Calculated properties

ordered Zr₀.₅Ti₀.₅O₂(010) surface (#11), 7.2 Å film | PBEsol | electron affinity (EA) 3.8 eV
HfSnSe₄ (hafnium tin selenide) (#5) | HSE06 | calculated band-gap energy 1.7 eV
AlInGa₂O₆ (aluminum indium gallium oxide) (#146) | PBEsol+D3(BJ) | electron band mass 0.25 m_e
Li4SO (P4/mmm) | PBE+D3(BJ) (remark: doubtful: the cell and its end members may not have kept one structure) | enthalpy of mixing ΔH_mix from the Fm3̄m end members Li₂O and Li₂S 120.4 meV/atom
Mg-Ag compound MgAg₃ (#139), (100) surface plane, 4.1 Å film | PBE | work function φ 3.9 eV
manganosite (manganese monoxide), (001) surface plane, 17.4 Å film | PET-OMat-S (machine-learned potential) (remark: not the ground state) | E_surf 0.5 J/m2
MgSn₅O₆ (magnesium tin oxide) (#6), atomically thin sheet, 2 layers | LDA | calculated band-gap energy 1.3 eV
GeO₄Ti (#113), neutral germanium-site vacancy (V_{Ge}), 24-atom cell | PBE (remark: doubtful: the moment doesn't fit the electron count, so bands are partly filled on this k-mesh) | total spin moment per cell 3.655 μ_B | largest local magnetic moment (spin contribution) 0.624 μ_B
zabuyelite (lithium carbonate), (001) surface plane, 5.8 Å film | PBE0@PBE | calculated band-gap energy 7.4 eV; vs experiment: bulk Li2CO3 (C2/c): optical gap = 7.5 eV (roughly, between 7.1 and 7.6 eV by the onset's assumed shape, at 295 K, by reflection electron energy loss spectroscopy)
ZnS (Cm), neutral S vacancy (site 5 of 5), 30-atom cell | PBEsol | average outward breathing displacement of the defect's nearest neighbours -0.259 angstrom | max. displacement of host atoms 0.517 angstrom
LiNiOS(112̄0) surface (#156), 7.5 Å film | PBEsol | mean nearest-neighbour distance 1.929 angstrom | vertical distance between the film's topmost and bottommost nuclei 7.497 angstrom | shortest nearest-neighbor distance 1.791 angstrom
Sn3S2Se4 (C2/m) | HSE06@PBE | calculated band-gap energy 1.6 eV
Ir₃Se₅Te (#8) | r2SCAN | electronic density of states near the Fermi level (within about 0.4 eV) 0.212 states/eV per atom | enthalpy of mixing ΔH_mix from the C2/m end members IrTe₂ and IrSe₂ -3.689 meV/atom
TaMoGe2Si2 (C2/m), (100) surface, 12.2 Å film | PBE | electronic density of states near the Fermi level (within about 0.2 eV) 0.572 states/eV per atom
SnO2 (P3221), (0001) surface, 6.3 Å film | SCAN | electron affinity (EA) 6.4 eV; vs experiment: SnO2 (P42/mnm): electron affinity = 4.8 eV
CsCdBr3 (P63/mmc) | PBEsol | average volume per atom 34 A^3/atom; vs experiment: CsCdBr3 (P63mc): volume = 34.87 Å³/atom (293 K, diffraction)